Within DFT-HSE06, rhombohedral As4 Ga4 S1 Zn1 (R3m, #160) is found to have a theoretical band gap of 1.47 eV.

InSbCl6 (P312) was studied in vdW-DF-cx, where its theoretical band gap equals 2.58 eV.

Within HISS, tetragonal Ba1 Ge3 Pd1 (I4mm, #107) (uniaxial [110] strain of -2%) is found to have a theoretical band gap of 0.00 eV.

Experiment gives unstrained O7 Sr2 Ta2 (Cmcm) a band gap of 4.5 eV. Within DFT-PBEsol, monoclinic O7 Sr2 Ta2 (C2/m, #12) (at the lattice parameters of Ca₂Ta₂O₇) is found to have a theoretical band gap of 4.49 eV.

Within DFT-HSE06, trigonal Al3 In1 P3 Sb1 (P3m1, #156) is found to have a theoretical band gap of 1.06 eV.

Within DFT-HSE06, cubic Cu2 P1 (Fm3̄m, #225) is found to have a theoretical band gap of 0.00 eV.

hexagonal S1 Sn1 Te1 (P6₃mc, #186) was studied in mBEEF, where its theoretical band gap equals 0.00 eV.

rhombohedral In5 N2 P2 Sb1 (R3m, #160) was studied in N12, where its theoretical band gap equals 0.00 eV.

Experiment gives Se2 Zr1 (1T, P-3m1) a band gap of 1.1 eV. orthorhombic Se2 Zr1 (Pbca, #61) was studied in GW (G₀W₀@r2SCAN), where its theoretical band gap equals 1.31 eV.

Within LDA+U, tetragonal Ag4 Eu1 Mg2 Sr5 (I4/mmm, #139) is found to have a theoretical band gap of 0.00 eV.

BaAsF (Cmcm) was studied in DFT (LDA), where its theoretical band gap equals 0.00 eV.

In the lab, S2 Ti1 (CdI2 type, P-3m1) shows a band gap of 0.3 eV (single crystal). Within DFT-r2SCAN, monoclinic S2 Ti1 (P2₁/c, #14) is found to have a theoretical band gap of 0.34 eV.

monoclinic Ca1 I6 Pb2 (C2/m, #12) was studied in DFT-HSE06, where its theoretical band gap equals 3.30 eV.

In the lab, Mo1 S1 Se1 (P3m1) shows a band gap of 1.96 eV (film, 1 layer, 13 K, scanning tunnelling spectroscopy). trigonal Mo1 S1 Se1 (P3m1, #156) was studied in optB86b-vdW, where its theoretical band gap equals 0.57 eV.

Within DFT-HSE06, HgPb3Se3Te (R3m) (at 8 GPa) (remark: doubtful) is found to have a theoretical band gap of 0.29 eV.

Within DFT-HSE06, rhombohedral Ge3 Si1 (R3m, #160) (+2% biaxial strain in (0001), no Poisson relaxation) is found to have a theoretical band gap of 0.69 eV.

Within r2SCAN+rVV10, BaAl2Te4 (P4/nbm) is found to have a theoretical band gap of 1.99 eV.

orthorhombic Ba2 Bi1 Ca1 Na3 P2 (Amm2, #38) was studied in r2SCAN+D4, where its theoretical band gap equals 1.15 eV.

AlBiO4 (Cmmm) was studied in HSE12, where its theoretical band gap equals 2.35 eV.

orthorhombic As1 Ga3 P2 (Pmn2₁, #31) (at the lattice parameters of Al₃P₂As) was studied in DFT-HSE06, where its theoretical band gap equals 2.06 eV.

InSbGeTe4 (R3m) (+2% biaxial strain in the (0001) plane, other dimensions held) was studied in SCAN, where its theoretical band gap equals 0.29 eV.

Within vdW-DF-cx, rhombohedral Ge1 Mg2 Se6 Ti1 (R3, #146) is found to have a theoretical band gap of 0.00 eV.

Within DFT (LDA), ZrSi2C3 (Pmm2) (remark: doubtful: the gap is so narrow that the bands may be crossed or inverted) is found to have a theoretical band gap of 0.04 eV.

rhombohedral Al2 Ni1 Rh1 (R3m, #160) (at the lattice parameters of NiAgAl₂) was studied in HSE12s+SOC, where its theoretical band gap equals 0.00 eV.

Within r2SCAN+rVV10, trigonal O2 Pd1 (P3̄m1, #164) is found to have a theoretical band gap of 1.15 eV.

orthorhombic Mg1 Pb2 S5 Sn2 (Imm2, #44) was studied in WC, where its theoretical band gap equals 0.00 eV.

As measured, Ru2Ge3 (P-4c2) has a band gap of 0.34 eV (tetragonal high-temperature phase, high-temperature phase, gap derived from resistivity, resistivity vs temperature). Within DFT-HSE06, high-temperature Ru₂Ge₃ is found to have a theoretical band gap of 0.77 eV.

ZnB2GeO6 (R-3) was studied in TM, where its theoretical band gap equals 4.07 eV.

Within r2SCAN+SOC, Ba2Sc2O5 (C2/m) is found to have a theoretical band gap of 4.12 eV.

hexagonal Al1 Ge1 Y1 (P6̄2m, #189) was studied in rSCAN, where its theoretical band gap equals 0.00 eV.

hexagonal Na1 Se2 Ta1 (P6̄m2, #187) was studied in WC, where its theoretical band gap equals 0.33 eV.

rhombohedral Ba3 O8 P2 (R3̄m, #166) was studied in AM05, where its theoretical band gap equals 5.36 eV.